Simulation summary

trigonal IrCo<sub>2</sub> (space group P3m1) by PET-OMat-S (machine-learned potential) => volume 12.4 Å3/atom
rhombohedral PdAu (space group R-3m) by r2SCAN => electronic DOS in a window of about ±0.2 eV centered on the Fermi energy 0.570 states/eV per atom, ⟨v<sub>F</sub>⟩ 5.582 10⁵ m/s
monoclinic GeSi<sub>5</sub>N<sub>8</sub> (space group Pm), (001)-plane biaxial strain: +2%, cell clamped out of plane by MACE-MPA-0+D3(BJ) (machine-learned potential) => energy relative to the unstrained structure 14.18 meV per atom, average of the two in-plane principal stresses (tension taken as positive) 10.09 GPa
orthorhombic tridymite (silicon(IV) oxide) (space group C222<sub>1</sub>) by Vashishta (force field) => volume 14.4 Å3/atom; vs measured: volume = 15.08 Å³/atom (diffraction)
NaLuSe2 (space group R-3m) by PET-MAD-S 1.6 (machine-learned potential) => volume 24.4 Å3/atom
cubic RbBr (rubidium bromide) (space group Pm-3m) by PET-OMat-S+D3(BJ) (machine-learned potential) => volume 34.7 Å3/atom; vs measured: RbBr (Fm-3m): volume = 40.65 Å³/atom (diffraction)
tetragonal SmBiV<sub>2</sub>O<sub>8</sub> (space group I-4m2) by PBE+U (remark: 4f levels left out) => calculated E<sub>CBM</sub> − E<sub>VBM</sub> over the mesh k-points only (may exceed the true E<sub>g</sub>, taken as 0 if below 0.1 eV) 3.07 eV
monoclinic LuInTa<sub>2</sub>O<sub>8</sub> (space group P2) by LDA => volume 11.9 Å3/atom